DFT results

Pd5Sn in R32, No. 155 by SCAN+rVV10 => volume 15.4 Å³ per atom
cesium niobate in R3m, No. 160 by r²SCAN+D3(BJ)-ATM => volume 15.2 Å³ per atom; vs measured: CsNbO3 (P21/c): volume = 18.67 Å³/atom (diffraction)
delafossite copper gallium oxide in R-3m, No. 166, +0.8% uniaxial strain along [0001] by DFT (PBEsol) => volume 11.0 Å³ per atom; vs measured: unstrained CuGaO2 (R-3m): volume = 11.32 Å³/atom (diffraction)
La2AsTe in R-3m, No. 166, -0.5% biaxial strain in the (11-20) plane by DFT-LDA => volume 30.0 Å³ per atom
HfZrSe2Te2 in Cm, -1.5% biaxial strain in the (100) plane by r²SCAN+D3(BJ) => volume 27.5 Å³ per atom
K2NiF4-type Ba2RuO4 in I4/mmm, No. 139 by r2SCAN meta-GGA => volume 15.1 Å³ per atom
InGaAl2N4 in R3m by r²SCAN+rVV10+SOC => volume 11.8 Å³ per atom
Zr3GeO8 in P-43m, No. 215 by PET-OMat-S+D3(BJ) (machine-learned potential) => volume 10.9 Å³ per atom; vs measured: Zr3GeO8 (I-42m): volume = 10.91 Å³/atom (diffraction)
Ac4N2O3 in C2/m, No. 12 by TM => volume 21.4 Å³ per atom
TiHfWC3 in Imm2, No. 44 by vdW-DF-C09 => volume 10.8 Å³ per atom
calcium bismuthide in R-3, No. 148 by PET-OMat-S (machine-learned potential) => volume 35.0 Å³ per atom
MoPt2-type VNi2, +3% uniaxial strain along [001] by HSE06 hybrid DFT => volume 11.1 Å³ per atom; vs measured: unstrained VNi2 (Immm): volume = 11.57 Å³/atom (diffraction)
Rb2InBiI6 in R-3 by DFT (PBEsol) => volume 46.4 Å³ per atom
D022 niobium trialuminide by r²SCAN-L => volume 15.6 Å³ per atom
niobium in Fddd, No. 70, -0.75% biaxial strain in the (010) plane by EAM (force field) => volume 18.2 Å³ per atom; vs measured: unstrained Nb (Im-3m): volume = 18.56 Å³/atom (diffraction)
Ba2PdH4 in I4/mmm, No. 139 by r2SCAN meta-GGA => volume 17.8 Å³ per atom
Sr4GeS5 in I4/mmm, No. 139 by PET-OMAD-S (machine-learned potential) => volume 25.3 Å³ per atom
RuSn in Pm-3m by DFT (PBEsol) => volume 16.3 Å³ per atom
MgHgTe2 in P3m1, No. 156, at 1 GPa by WC => volume 33.2 Å³ per atom
cadmium diarsenide in I4_122, No. 98, +1.6% uniaxial strain along [001] by DFT (PBEsol) => volume 24.6 Å³ per atom
Sn2PbSi in P-6m2, -3% uniaxial strain along [0001] by r2SCAN meta-GGA => volume 31.9 Å³ per atom
MgSc2Pd3 in P4/mmm, No. 123, +1.2% uniaxial strain along [110] by mBEEF => volume 17.3 Å³ per atom
Zr2SnS5Se in P3m1, at 2 GPa by r²SCAN+D3(BJ) => volume 22.0 Å³ per atom
InGaSTe2 in Cc, No. 9 by r2SCAN meta-GGA => volume 31.9 Å³ per atom
copper scandium oxide in Pna2_1, No. 33 by MACE-MPA-0 (machine-learned potential) => volume 12.0 Å³ per atom; vs measured: CuScO2 (P63/mmc): volume = 12.78 Å³/atom (200 K, diffraction)
Pt4Pd6LiCu in I4/mmm, No. 139 by HSE06 hybrid DFT => volume 14.4 Å³ per atom
LaTaN2S in P4mm, No. 99 by DFT (PBEsol) => volume 17.5 Å³ per atom
CuIn2 in P4/mmm, No. 123 by AM05 => volume 20.8 Å³ per atom
Hg3SeTe2 in P-4m2, No. 115 by Stillinger-Weber (force field) => volume 31.8 Å³ per atom
zinc-blende CdS in F-43m by Stillinger-Weber (force field) => volume 24.8 Å³ per atom; vs measured: volume = 24.81 Å³/atom (diffraction)
Ge4TeSe7 in P3m1, No. 156 by DFT (PBEsol) => volume 23.3 Å³ per atom
Mg4Zn4S7Se in P3m1, No. 156 by r2SCAN meta-GGA => volume 21.5 Å³ per atom